Calculated properties

DD-RSH-CAM with spin-orbit coupling run on layered perovskite distrontium titanate, with r2SCAN cell and atomic positions finished: calculated electronic band gap = 4.83 eV; vs experiment: optical gap 3.46 eV (from a Tauc plot for an indirect gap, at an unstated temperature, by diffuse reflectance, on a powder)
PBE0 run on M'-type yttrium orthotantalate finished: calculated electronic band gap = 6.53 eV; vs experiment: band gap 5.1 eV (powder, absorption edge and luminescence excitation)
QSGW with the vertex run on Ta3N5 (Cmcm), on the r2SCAN structure finished: calculated electronic band gap = 2.57 eV
G₀W₀@HSE06 run on Tl4Nb2S11 (P-1), on the r2SCAN+rVV10 structure finished: calculated electronic band gap = 2.25 eV
HSEsol run on pyrophanite (manganese metatitanate) (#148) finished: calculated electronic band gap = 3.55 eV
PBE0 run on antimony telluride iodide (SbTeI) (#12), geometry: r2SCAN-rVV10 finished: calculated electronic band gap = 1.78 eV; vs experiment: SbTeI (phase not stated): optical gap 1.25 eV (along c, E parallel to c)
DFT-HSE06 run on spinel cobalt(II) chromite finished: calculated electronic band gap = 3.90 eV; vs experiment: band gap 2.5 eV (single crystal, 10 K, optical conductivity onset from reflectivity)
r²SCAN+D3 run on dipotassium tetraborate (K2B4O7) (#2) finished: calculated electronic band gap = 5.59 eV